triclinic copper(II) tungstate (P-1)
functional: TPSS
theoretical energy gap: 0.26 eV
lab value: band gap = 2.3 eV

GaAlN₂ (R-3m), -1% biaxial strain in the (0001) plane
functional: GLLB-SC
theoretical energy gap: 4.36 eV

Cd₂SeS (R3m)
functional: PBE
theoretical energy gap: 0.62 eV

orthorhombic LaScO3 (Pnma), +3% uniaxial strain along [100]
functional: PBEsol
theoretical energy gap: 3.84 eV
lab value: unstrained LaScO3 (Pnma): band gap = 6.0 eV (onset of optical conductivity)

cubic aluminum trifluoride, +2% biaxial strain in the (001) plane
functional: HSE06@PBE
theoretical energy gap: 9.74 eV
lab value: unstrained AlF3 (R-3c): band gap = 11.0 eV (approximate value)

MgCdCr4Se8 (F-43m), spins ferromagnetic
functional: HSE06
theoretical energy gap: 1.33 eV

WZrS₂Te₂ (Pm), +2.4% uniaxial strain along [010]
functional: optB88-vdW
theoretical energy gap: 0.00 eV

CdSnO₃ (cadmium metastannate) (R32), +3% biaxial strain in the (11-20) plane, other dimensions held
functional: HSE06@PBE
theoretical energy gap: 1.52 eV
lab value: unstrained CdSnO3 (Pnma): optical gap = 3.0 eV (at an unstated temperature)

SiC (carborundum) (I-4m2), -2% biaxial strain in the (001) plane
functional: GFN1-xTB (tight binding)
theoretical energy gap: 0.00 eV
lab value: unstrained SiC (phase not stated): band gap = 3.26 eV

beta-Si3N4 (P63/m), -0.8% biaxial strain in the (11-20) plane
functional: GFN1-xTB (tight binding)
theoretical energy gap: 4.83 eV
lab value: unstrained Si3N4 (amorphous): band gap = 5.0 eV (approximate value)

Li2VGaO4 (P2/m)
functional: PBEsol
theoretical energy gap: 0.00 eV

SrMgH4 (Cmc21), at 2 GPa
functional: HSE06@PBE
theoretical energy gap: 3.63 eV

GaSc3O6 (R3), -1% biaxial strain in the (0001) plane
functional: HSE06
theoretical energy gap: 6.19 eV

KNbO3 (Amm2)
functional: GW (G0W0 from LDA)
theoretical energy gap: 3.37 eV

MgAl₂ (Cmcm)
functional: WC
theoretical energy gap: 0.00 eV

SrAl₂HfO₆ (R32), at 4.5 GPa
functional: HSE06@PBE
theoretical energy gap: 5.72 eV